Simulation summary

Crystal & Symmetry & Case & Theory & Remark & Result & experimental value \\
\hline
Li3BiS3 & R-3 & - & r²SCAN & - & E$_f$ -1.1 eV/atom & - \\
K2PdTe2 & Immm & - & r²SCAN & - & bulk modulus K 25 GPa & - \\
3R-MoS2 & R3m & - & r²SCAN+rVV10 & - & mean atomic volume 18 Å3/atom & volume 17.68 Å³/atom (diffraction) \\
calcium beryllium nitride Ca$_2$BeN$_2$ & I4/mmm & - & r²SCAN & - & E$_f$ -1.2 eV/atom & - \\
ZnBe2Te3 & Cc & - & HSEsol & - & mean atomic volume 24 Å3/atom & - \\
barium calcium germanide BaCaGe & Pnma & - & HSE & - & net spin moment 0.0 μB/atom & - \\
Au-Al compound Au$_2$Al$_3$ & P$\bar{3}$m1 & (01$\bar{1}$2) facet & r²SCAN & - & electron work function 4.7 eV & - \\
titanium cobalt nitride Ti$_3$CoN & Cmcm & - & r²SCAN & the magnetic order is undecided & net spin moment 0.0 μB/atom & - \\
Y2Tl3 & P4/m & - & r²SCAN & - & net spin moment 0.0 μB/atom & - \\
AsN$_3$Th$_3$ & R$\bar{3}$ & - & r²SCAN & - & ε$_s$ 22 & - \\
lithium tin selenide LiSn$_2$Se$_3$ & Immm & - & r²SCAN+rVV10 & - & density ρ 5.61 g/cm3; energy above the convex hull of competing phases 25 meV per atom; atomization energy per atom 3.46 eV/atom; density of states at the Fermi level 0.35 per eV per atom & - \\
As$_4$Cu$_2$Mg$_3$O$_{16}$ & P1 & - & r²SCAN+U & - & relative weight of four-phonon processes in the scattering of heat-conducting phonons at room temperature (r2SCAN+U Boltzmann transport) 14.8 % & - \\
double perovskite Ba$_2$LiO$_6$Re & - & - & r²SCAN & - & mean atomic volume 13 Å3/atom & - \\
chalcopyrite As$_2$GeZn & - & - & HSE & - & net spin moment 0.0 μB/atom & - \\
Hf2Pt3 & I4/mmm & - & r²SCAN+rVV10 & - & mean atomic volume 17 Å3/atom & - \\
Mn-Fe-Ga compound MnFe$_4$Ga & P3m1 & (11$\bar{2}$1) facet & r²SCAN & - & specific surface energy 2.1 J/m^2 & - \\
β-GaLiO$_2$ & - & - & r²SCAN+rVV10 & - & modulus of rigidity 50 GPa; elastic modulus (E) 128 GPa & - \\
gadolinium gallium oxide Gd$_3$GaO$_6$ & Cmc2$_1$ & - & r²SCAN & - & thermal-conductivity-weighted median phonon mean free path at room temperature from r2SCAN BTE calculations 65.1 nm; proportion of heat-carrying phonon scattering due to four-phonon interactions in an r2SCAN BTE calculation at room temperature 5.0 % & - \\
Pd-Pt compound Pd$_3$Pt$_2$ & I4/mmm & - & r²SCAN & - & principal plasma energy ratio ħω_p,mid/ħω_p,max 1; solar absorptivity of a planar surface 22 %; visible light transmission (VLT) at 10 nm film thickness 20 %; Q$_{LSP}$ (−ε′/ε″) at 633 nm 1.063; reflectance (633 nm) 77 %; reflectance difference between polarizations at 633 nm 0 points & - \\
Li2MgHfS4 & I-4m2 & - & AMSET without the carriers' screening of phonons (r²SCAN's bands fitted to HSE06's, with spin-orbit coupling) & - & fraction of electron scattering due to polar phonons in the pure crystal at 600 K 99 %; ratio of the maximum n-type power factor along the best axis to the worst-axis power factor at the same carrier concentration (AMSET, 600 K) 459.2; maximum n-type power factor along the best axis at 600 K (AMSET) 8.2 μW/(cm K²); electrical conductivity σ calculated with AMSET for 10¹⁹ cm⁻³ electron doping at 600 K 20 S/cm; μ$_e$ (n = 10¹⁹ cm⁻³, 600 K, AMSET) 13 cm2/V·s & - \\
cubic BaSnO3 & Pm-3m & - & HSE & - & computed min. direct gap 3.08 eV; computed band gap with SOC 2.64 eV & smallest direct gap 3.57 eV (cubic perovskite, single crystal, 300 K, STEM-EELS), band gap 3.1 eV (perovskite) \\
Cr-Mn-Ga compound Cr$_3$MnGa$_2$ & P4mm & - & r²SCAN & the magnetic order is undecided & site magnetic moment (max.) 3.47 μB; μ_0M_s 0.07 T; absolute spin polarisation at the Fermi level 12 % & - \\
Zr-Mn-Ni compound Zr$_2$Mn$_3$Ni & R$\bar{3}$m & - & r²SCAN & - & net spin moment 1.2 μB/atom & - \\
mercury cadmium sulfide HgCd$_4$S$_5$ & I$\bar{4}$ & temperature: 600, bands: hse06, doping: 21 & Boltzmann transport at a constant relaxation time (r²SCAN's bands fitted to HSE06's, with spin-orbit coupling) & - & (S²σ)_max for electron doping (CRTA, τ = 10 fs, T = 600 K) 4.3 μW/(cm K²); doping-optimised n-type power factor along the most favourable axis at 600 K for a 10 fs scattering time 4.3 μW/(cm K²); peak σS² along the most favorable axis relative to σS² along the least favorable axis at equal n-type doping (600 K) 1.0; CRTA Seebeck coefficient α at a p-type doping level of 10²¹ cm⁻³ and 600 K 115.4 uV/K; conductivity mass for p-type doping of 10²¹ cm⁻³ at 600 K 0.89 mₑ; N$_v$*K* (p = 10²¹ cm⁻³, T = 600 K) 3.7 & - \\